Simulation summary

## DyCeFe2Si2 (dysprosium cerium iron silicide) [P4mm, no. 99], -0.5% (001) biaxial strain
GGA-PBEsol results
net moment: 0.80 μB per atom

## GeSi3 [R3m, no. 160], -3% (0001) biaxial strain
HSE results
computed smallest direct gap: 2.089 eV

## β-tridymite silicon(IV) oxide [P6_3/mmc, no. 194], -3% uniaxial deformation along [1-100], cell otherwise fixed
MACE-MPA-0 (machine-learned potential) results
energy relative to the unstrained cell: 11.06 meV/atom
uniaxial stress, positive in tension: -6.892 GPa

## intermetallic Y2PdInSn4 [P4/mmm, no. 123]
GGA-PBE results
remark: doubtful: it includes the strain energy of another functional's geometry
energy of formation: -0.52 eV per atom

## GaScO3 (gallium scandium oxide) [R3c, no. 161]
GGA-PBE results
mean electron mass: 0.47 electron masses

## BiGeInTe4, isolated sheet, under an in-plane biaxial strain of +1%
DFT-LDA results
remark: doubtful
ionization potential: 5.26 eV

## GdFeO3-type barium zirconium trisulfide, -1.5% (010) biaxial strain
GGA-PBEsol results
hole mass (harmonic mean over directions): 0.425 m_e
energy relative to the unstrained cell: 4.842 meV/atom
mean in-plane stress, positive in tension: -2.034 GPa

## GaAlSb2 (gallium aluminum antimonide) [Cm, no. 8], +1.2% strain applied along the [100] axis
GGA-PBE results
computed band gap: 0.72 eV

## LiNbBr6 [R-3]
PW91 results
computed smallest direct gap: 1.472 eV

## GaLuO3 [Imm2]
GGA-PBE results
density: 8.401 g/cm³
mean distance to the nearest neighbour: 2.019 Å
lattice constant a: 3.259 Å
lattice constant b: 11.35 Å
lattice constant c: 6.256 Å
mean distance from the Lu site to its first shell of neighbours: 2.268 Å
measured: GaLuO3 (phase not stated): density 8.8 g/cm³

## WC-type niobium(III) nitride
GGA-PBEsol results
energy of formation: -1.37 eV per atom
measured: NbN (phase not stated): formation enthalpy -56.2 kcal/mol (298 K)

## portlandite CaH2O2, -1.5% (0001) biaxial strain
GW (G₀W₀@LDA) results
computed band gap: 7.08 eV

## hexagonal boron nitride, +3% strain applied along the [1-100] axis
DFT-LDA results
energy relative to the unstrained cell: 20.38 meV/atom
uniaxial stress, positive in tension: 24.43 GPa

## rock-salt LaSe [Fm-3m]
GGA-PBEsol results
volume: 27.3 Å³ per atom
measured: volume 27.82 Å³/atom (diffraction)

## Ga7Te10 (gallium telluride) [R32, no. 155], +2.4% strain applied along the [1-100] axis
r²SCAN results
computed band gap: 1.13 eV

## tetragonal lead(II) titanate, -0.8% (110) biaxial strain
PBE+U results
hole mass (harmonic mean over directions): 0.552 m_e
energy relative to the unstrained cell: 1.182 meV/atom
mean in-plane stress, positive in tension: -1.319 GPa

## PbCdSn2S4 [C2/m], -1.5% biaxial strain in the (100) plane
GGA-PBEsol results
energy relative to the unstrained cell: 2.688 meV/atom
mean in-plane stress, positive in tension: -1.185 GPa

## GeSe2Sn [Cmc2_1, no. 36]
optB88-vdW results
energy of formation: -0.41 eV per atom

## ZB gallium monoarsenide, +1% (001) biaxial strain
SevenNet-0 (machine-learned potential) results
lowest optical phonon at the zone centre (negative if imaginary): 214.4 cm⁻¹

## trirutile cobalt(II) tantalate, spin-polarized, FM
PBEsol0 results
largest spin moment on one atom: 2.722 μB

## Ga4InP2Sb3 [R3m, no. 160], -0.75% (0001) biaxial strain
GGA-PBEsol results
computed band gap: 0.00 eV

## S2Se2SiSn, isolated sheet, under an in-plane biaxial strain of +1.5%
HSE06@PBE results
computed band gap: 0.99 eV

## α-LiFeO2-type lithium indate, -1% strain applied along the [001] axis
PET-OMAD-S (machine-learned potential) results
volume: 10.9 Å³ per atom

## AgCuAl2 [P-6m2], +3% biaxial strain in the (10-10) plane
r²SCAN+rVV10 results
density of states within about 0.2 eV of the Fermi level: 0.241 states/eV per atom
mean Fermi velocity: 8.858 10⁵ m/s
energy relative to the unstrained cell: 17.55 meV/atom
mean in-plane stress, positive in tension: 6.131 GPa